DFT results

BaPtBi in F-43m / r2SCAN+rVV10 (remark: the magnetic order is undecided) / largest atomic magnetic moment: 0.14 Bohr magnetons / μ_0M_s: 0.06 T / absolute value of the spin polarization at EF: 52 % / magnetic energy difference ΔE = E_other − EFM (lowest-energy other order): 2 meV per magnetic atom
zincochromite (zinc chromite) / r2SCAN+U / largest atomic magnetic moment: 2.43 Bohr magnetons / μ_0M_s: 0.00 T / magnetic energy difference ΔE = E_other − EFM (lowest-energy other order): -25 meV per magnetic atom
ZnNiGeO4 in P4122 / r2SCAN+U / largest atomic magnetic moment: 1.68 Bohr magnetons / μ_0M_s: 0.00 T / magnetic energy difference ΔE = E_other − EFM (lowest-energy other order): -3 meV per magnetic atom
Ni2Mn5O12 in P2/m / r2SCAN+U / largest atomic magnetic moment: 2.76 Bohr magnetons / μ_0M_s: 0.85 T / magnetic energy difference ΔE = E_other − EFM (lowest-energy other order): -16 meV per magnetic atom
CsHf3Te3 in P63/m / r2SCAN+rVV10 / largest atomic magnetic moment: 0.93 Bohr magnetons / μ_0M_s: 0.00 T / absolute value of the spin polarization at EF: 0.00 % / magnetic energy difference ΔE = E_other − EFM (lowest-energy other order): -6 meV per magnetic atom
Ca3La2Co6 in R-3m / r2SCAN+rVV10 / largest atomic magnetic moment: 1.69 Bohr magnetons / μ_0M_s: 0.00 T / absolute value of the spin polarization at EF: 0.00 % / magnetic energy difference ΔE = E_other − EFM (lowest-energy other order): -53 meV per magnetic atom
NiCr2O7 (nickel dichromate) in P-1 / r2SCAN+U (remark: the magnetic order is undecided) / largest atomic magnetic moment: 1.67 Bohr magnetons / μ_0M_s: 0.00 T / magnetic energy difference ΔE = E_other − EFM (lowest-energy other order): 0.0 meV per magnetic atom
Ag3ZrO6 in R-3 / r²SCAN (remark: the magnetic order is undecided) / largest atomic magnetic moment: 0.07 Bohr magnetons / μ_0M_s: 0.05 T / absolute value of the spin polarization at EF: 21 % / magnetic energy difference ΔE = E_other − EFM (lowest-energy other order): 0.0 meV per magnetic atom
TiMnIrAl in I-4m2 / r²SCAN / largest atomic magnetic moment: 3.61 Bohr magnetons / μ_0M_s: 0.00 T / magnetic energy difference ΔE = E_other − EFM (lowest-energy other order): -184 meV per magnetic atom
Ba3(O2)4 in Cmmm / r2SCAN+rVV10 / largest atomic magnetic moment: 0.54 Bohr magnetons / μ_0M_s: 0.00 T / magnetic energy difference ΔE = E_other − EFM (lowest-energy other order): -8 meV per magnetic atom
manganostibite (Mn7SbO8(AsO4)) / r2SCAN+U (remark: the magnetic order is undecided) / largest atomic magnetic moment: 4.22 Bohr magnetons / μ_0M_s: 0.23 T / magnetic energy difference ΔE = E_other − EFM (lowest-energy other order): -42 meV per magnetic atom
Fe5Ge in P-3m1 / r²SCAN / largest atomic magnetic moment: 2.79 Bohr magnetons / μ_0M_s: 2.09 T / absolute value of the spin polarization at EF: 47 % / magnetic energy difference ΔE = E_other − EFM (lowest-energy other order): 66 meV per magnetic atom
Ca15CuO16 in Immm / r2SCAN0 (remark: the magnetic order is undecided) / largest atomic magnetic moment: 0.79 Bohr magnetons / μ_0M_s: 0.03 T / magnetic energy difference ΔE = E_other − EFM (lowest-energy other order): 0.0 meV per magnetic atom
Fe5Co9NiSi5 in Imm2 / r²SCAN / largest atomic magnetic moment: 3.10 Bohr magnetons / μ_0M_s: 1.53 T / absolute value of the spin polarization at EF: 39 % / magnetic energy difference ΔE = E_other − EFM (lowest-energy other order): 58 meV per magnetic atom
TaSi2N4 in P63/mmc / r²SCAN / largest atomic magnetic moment: 0.28 Bohr magnetons / μ_0M_s: 0.00 T / magnetic energy difference ΔE = E_other − EFM (lowest-energy other order): -47 meV per magnetic atom
Co3IrGe6Te2 in P1 / r²SCAN (remark: the magnetic order is undecided) / largest atomic magnetic moment: 0.75 Bohr magnetons / μ_0M_s: 0.06 T / absolute value of the spin polarization at EF: 43 %
Ca7Y5Os4O24 in P1 / r²SCAN / largest atomic magnetic moment: 1.29 Bohr magnetons / μ_0M_s: 0.00 T / absolute value of the spin polarization at EF: 6 % / magnetic energy difference ΔE = E_other − EFM (lowest-energy other order): -12 meV per magnetic atom
Sc2Fe3Ir in R-3m / r²SCAN / largest atomic magnetic moment: 2.76 Bohr magnetons / μ_0M_s: 0.84 T / absolute value of the spin polarization at EF: 29 % / magnetic energy difference ΔE = E_other − EFM (lowest-energy other order): 174 meV per magnetic atom
Li5MnN2 in Pmmm / r²SCAN / largest atomic magnetic moment: 3.18 Bohr magnetons / μ_0M_s: 0.00 T / absolute value of the spin polarization at EF: 0.00 % / magnetic energy difference ΔE = E_other − EFM (lowest-energy other order): -180 meV per magnetic atom
1T-vanadium(II) chloride in P-3m1 / r2SCAN+rVV10 / largest atomic magnetic moment: 2.42 Bohr magnetons / μ_0M_s: 0.00 T / magnetic energy difference ΔE = E_other − EFM (lowest-energy other order): -57 meV per magnetic atom
Ba4Pu2HfO10 in P21/c / r2SCAN+rVV10 (remark: the magnetic order is undecided) / largest atomic magnetic moment: 3.51 Bohr magnetons / μ_0M_s: 0.00 T / magnetic energy difference ΔE = E_other − EFM (lowest-energy other order): 0.0 meV per magnetic atom
HfV2O4(OH)2 in Pnma / r2SCAN+U / largest atomic magnetic moment: 1.52 Bohr magnetons / μ_0M_s: 0.42 T / magnetic energy difference ΔE = E_other − EFM (lowest-energy other order): 1.3 meV per magnetic atom
Zr3C2 in P-3m1 / r2SCAN+rVV10 / largest atomic magnetic moment: 0.07 Bohr magnetons / μ_0M_s: 0.00 T / absolute value of the spin polarization at EF: 0.00 % / magnetic energy difference ΔE = E_other − EFM (lowest-energy other order): -6 meV per magnetic atom
Fe3Sn in R-3m / r²SCAN / largest atomic magnetic moment: 2.82 Bohr magnetons / μ_0M_s: 1.65 T / absolute value of the spin polarization at EF: 21 % / magnetic energy difference ΔE = E_other − EFM (lowest-energy other order): 69 meV per magnetic atom; vs observed: Fe3Sn (D0_19, P63/mmc): ordered moment = 2.27 μB (for Fe, 77 K); Fe3Sn (P63/mmc): saturation magnetisation = 1.48 T (300 K)
CaFeB4 in Pbam / r²SCAN / largest atomic magnetic moment: 1.29 Bohr magnetons / μ_0M_s: 0.00 T / absolute value of the spin polarization at EF: 0.00 % / magnetic energy difference ΔE = E_other − EFM (lowest-energy other order): -43 meV per magnetic atom
SrMnHf2S6 in C2/m / r²SCAN / largest atomic magnetic moment: 4.36 Bohr magnetons / μ_0M_s: 0.00 T / magnetic energy difference ΔE = E_other − EFM (lowest-energy other order): -1 meV per magnetic atom
MnF2 in Pbcn / r2SCANh / largest atomic magnetic moment: 4.23 Bohr magnetons / μ_0M_s: 0.00 T / magnetic energy difference ΔE = E_other − EFM (lowest-energy other order): -24 meV per magnetic atom; vs observed: MnF2 (rutile, P42/mnm): ordered moment = 5 μB (for Mn)
Mn5Ga3 in Cmmm / r²SCAN / largest atomic magnetic moment: 3.54 Bohr magnetons / μ_0M_s: 0.00 T / absolute value of the spin polarization at EF: 0.00 % / magnetic energy difference ΔE = E_other − EFM (lowest-energy other order): -62 meV per magnetic atom
Fe3Co4Ga in P4/mmm / r²SCAN / largest atomic magnetic moment: 3.07 Bohr magnetons / μ_0M_s: 1.90 T / absolute value of the spin polarization at EF: 80 % / magnetic energy difference ΔE = E_other − EFM (lowest-energy other order): 241 meV per magnetic atom
Sm5NiBi2 in I4/mcm / r²SCAN (remark: 4f moments left out; the magnetic order is undecided) / largest atomic magnetic moment: 0.25 Bohr magnetons / μ_0M_s: 0.06 T / absolute value of the spin polarization at EF: 14 %
CuAl2-type diiron boride / r²SCAN / largest atomic magnetic moment: 2.45 Bohr magnetons / μ_0M_s: 1.97 T / absolute value of the spin polarization at EF: 58 % / magnetic energy difference ΔE = E_other − EFM (lowest-energy other order): 164 meV per magnetic atom; vs observed: ordered moment = 1.9 μB (tetragonal CuAl2-type, for Fe), saturation magnetisation = 1.596 T (tetragonal, 293 K)
In2Ru2O7 in Fd-3m / r2SCAN+rVV10 (remark: the magnetic order is undecided) / largest atomic magnetic moment: 1.17 Bohr magnetons / μ_0M_s: 0.00 T